orthorhombic lanthanum cobaltate (LaCoO3) (Pnma, no. 62)
functional: HSE06
calculated least direct gap: 2.66 eV
measured: LaCoO3 (rhombohedral distorted perovskite, R-3c): band gap = 0.6 eV

tetragonal potassium cyanide (KCN) (I4mm, no. 107)
functional: HSE06
calculated least direct gap: 6.64 eV